1. NaRbSe (space group P4/nmm): DFT (r2SCAN) ΔH$_f$ -1.02 eV per atom
2. BaCa$_2$ZnO$_4$ (space group Cmmm): DFT (r2SCAN) average electron effective mass 0.68 m_e
3. Ca2Au2PSb (space group P3m1), at 4 GPa: hybrid DFT (HSE06) density of states within about 0.2 eV of the Fermi energy 0.032 states/eV per atom
4. MgHg$_2$ZnSe$_4$ (space group R3m): HISS (remark: without LO-TO splitting) highest-frequency Γ mode without LO–TO splitting 306 cm⁻¹
5. MnCoPtNi (space group Pmmm), -0.75% biaxial strain in the (001) plane: MVS density of states within about 0.2 eV of the Fermi energy 0.890 states/eV per atom, avg. Fermi velocity v$_F$ 3.418 10⁵ m/s, spin polarization near the Fermi level -62.98 %, maximum local spin moment 3.675 μB
6. ZnSc$_3$Ru$_2$ (space group P4/mmm): DFT (PBEsol) single-crystal elastic constant C33 151.2 GPa, single-crystal elastic constant C44 50.09 GPa, polarization-averaged intraband plasma energy 5.612 eV, basal-plane Drude plasma energy ħω_p 5.630 eV, intraband plasma frequency ω$_p$ (E ∥ c) 5.578 eV, product of resistivity and electron mean free path, averaged over directions 8.847 10⁻¹⁶ Ω m²
7. CaCdSi (space group P6$_3$/mmc): DFT (PBEsol) density of states within about 0.2 eV of the Fermi energy 0.176 states/eV per atom, Voigt–Reuss–Hill shear modulus 34.46 GPa, polycrystalline Young's modulus (Hill) 84.12 GPa, single-crystal elastic constant C11 136.3 GPa, single-crystal elastic constant C12 47.20 GPa, single-crystal elastic constant C13 33.02 GPa
8. cubic boron phosphide, ε$_{biax}$ = -2.4% in the (111) plane: PBEsol+D3(BJ) V/N 10.8 Å^3/atom; vs observed: unstrained BP (F-43m): volume = 11.77 Å³/atom (diffraction)
9. orthorhombic AgAl4RhY2 (space group Amm2, orthorhombic): DFT (LDA) density of states within about 0.2 eV of the Fermi energy 0.489 states/eV per atom
10. cubic gallium nitride, uniaxial strain ε = +2.25% along [111]: PET-OMat-S (machine-learned potential) direction-averaged lattice contribution to the thermal conductivity at 300 K 164.3 W/(m K), κ$_L$ perpendicular to c at 300 K 168.2 W/(m K), c-axis lattice thermal conductivity at 300 K 156.7 W/(m K), directionally averaged lattice thermal conductivity at 300 K without isotope scattering 229.5 W/(m K); vs observed: GaN (P63mc): thermal conductivity = 2 W/(cm K) (single crystal, 1e+18 carriers per cm³, in the basal plane, 298 K, n-type, laser flash), thermal conductivity = 2 W/(cm K) (single crystal, 1e+18 carriers per cm³, along c, 298 K, n-type, laser flash); unstrained GaN (phase not stated): thermal conductivity = 2.1 W/(cm K) (298 K, high-quality single crystal)
11. cobalt carbodiimide (CoCN$_2$) (space group P6$_3$/mmc): hybrid DFT (HSE06) density of states within about 0.2 eV of the Fermi energy 0.266 states/eV per atom
12. MnPdNi$_{10}$ (space group C2/m): HSEsol density of states within about 0.4 eV of the Fermi energy 0.258 states/eV per atom, spin polarization near the Fermi level -17.66 %, maximum local spin moment 3.933 μB
13. BeMgSe2 (space group C2): DFT (r2SCAN) V/N 21.5 Å^3/atom
14. HfV$_2$Al$_4$ (space group I4/mmm): r2SCAN-L calculated band-gap energy 0.00 eV
15. NbNi$_3$ (space group Pm$\bar{3}$n): DFT (PBEsol) (remark: doubtful: the cell is unstable against strain in DFT) single-crystal elastic constant C11 404.5 GPa, single-crystal elastic constant C12 136.8 GPa, single-crystal elastic constant C44 -29.57 GPa
16. MgScAu2 (space group Fm-3m): rSCAN calculated band-gap energy 0.00 eV